First-principles data

* RbNaCoMnSe<sub>3</sub> (C2): DFT (r2SCAN) formation energy -0.96 eV per atom
* rock-salt YN (Fm-3m): DFT (r2SCAN) theoretical least direct gap 1.00 eV [experimental value: smallest direct gap = 1.45 eV (powder, optical absorption edge)]
* Fe<sub>3</sub>Sb<sub>2</sub>O<sub>7</sub>Br (R3m): r²SCAN+U+rVV10 largest atomic moment 3.87 μB, magnetisation 0.00 T, lead of parallel spins over the best other order -35 meV per magnetic atom
* Ta12W12Os5Au3 (Im-3): DFT (r2SCAN) volume 16.5 Å³ per atom
* NaIn<sub>3</sub>(112) surface (C2/m): DFT (r2SCAN) (remark: perhaps lowered by a distortion) surface energy 0.52 J/m²
* D88 Ti<sub>5</sub>Si<sub>3</sub>: the RPA on the bulk modulus (on r²SCAN's orbitals) bulk modulus by the RPA 141 GPa [experimental value: bulk modulus = 140 GPa (single crystal, Hill average of elastic constants measured by resonance)]
* Co<sub>2</sub>CuGe<sub>3</sub> (P6<sub>3</sub>cm): DFT (r2SCAN) formation energy 0.01 eV per atom
* PmP<sub>2</sub>O<sub>6</sub>Br (P-1): r²SCAN+rVV10 formation energy -2.65 eV per atom